DFT results

* Ag2ZnSnS3Se (Cm): DFT (r2SCAN) formation energy from the elements -0.48 eV atom⁻¹
* MgCd (P4/mmm): DFT-PBEsol (remark: doubtful) average Fermi velocity 12.39 10⁵ m/s
* Zn2SiO4 (I-42m), at 3 GPa: DFT-PBEsol atomic volume 12.0 Å³ per atom [measured: Zn2SiO4 (R-3) at ambient pressure: volume = 12.46 Å³/atom (diffraction)]
* CsTlTiF6 (P312): DFT (r2SCAN) (remark: doubtful) hole effective mass (harmonic mean over directions) 5.094 mₑ
* In4TeSe2S (Cm): rVV10 bulk modulus 26 GPa
* ZnS (R3m), in the ZnSe lattice: DSH computed band gap 3.22 eV [measured: unstrained ZnS (sphalerite, F-43m): band gap = 3.6 eV]
* ZrNbRe2 (P4/mmm), shear strain of +1.12% between the [100] and [001] directions: hybrid DFT (HSE06) wavenumber of the lowest-lying optical phonon at the Brillouin zone centre (negative if imaginary) 127.7 cm^-1
* Nb2ZnC (P6_3/mmc): SCAN+rVV10 density of states N(E) averaged over approximately E_F ± 0.2 eV 0.334 states/eV per atom
* ZrMo2N3 (P4/nmm): DFT-PBEsol formation energy from the elements -0.84 eV atom⁻¹
* ZrWN2 (P-6): PET-MAD-S 1.6 (machine-learned potential) atomic volume 11.8 Å³ per atom
* WRu2In (P4/mmm): DFT-PBEsol θ_D from elastic constants 337.8 K
* ZnAl2O4 spinel, -1.5% uniaxial deformation along [110]: hybrid DFT (HSE06) (remark: without LO-TO splitting) highest Γ-point phonon frequency 791 cm^-1 [measured: unstrained ZnAl2O4 (Fd-3m): highest zone-centre phonon = 758 cm⁻¹ (single crystal, Raman)]
* Y3PtGa3Si2 (P-62m): SOGGA formation energy from the elements -0.90 eV atom⁻¹
* V3Mo5 (Im-3m): PET-OMAD-S (machine-learned potential) (remark: without LO-TO splitting) highest Γ-point phonon frequency 290 cm^-1
* CsSnSbBr6 (P312): DFT (r2SCAN) (remark: without LO-TO splitting) highest Γ-point phonon frequency 169 cm^-1
* Cd2Zr3O8 (C2/m): DFT-PBEsol (remark: without LO-TO splitting) highest Γ-point phonon frequency 648 cm^-1
* AlGa3S6 (P1): hybrid DFT (HSE06) computed band gap 3.09 eV
* Ga7P4Sb3 (R3m): DFT (r2SCAN) atomic volume 23.8 Å³ per atom
* TiVWSi6 (Fmm2): DFT-PBEsol atomic volume 13.3 Å³ per atom
* Hf4RhCd (P4/mmm): DFT (r2SCAN) ρ_ph(300 K) in the ab plane 24.84 μΩ-cm, c-axis resistivity due to electron-phonon scattering at 300 K 74.25 μΩ-cm, electron-phonon coupling strength λ 0.396, electronic mean free path ℓ at 300 K 5.366 nm
* Nb2Pb (I4/mmm): DFT-PBEsol bulk modulus 153 GPa
* Mo6B3C (Amm2): DFT (LDA) density of states N(E) averaged over approximately E_F ± 0.2 eV 0.491 states/eV per atom
* Pd3Zn (Pm-3m), -0.75% biaxial strain in the (001) plane: HSE12 (remark: without LO-TO splitting) highest Γ-point phonon frequency 216 cm^-1
* BaSrPBr (R3m): DSH computed band gap 2.81 eV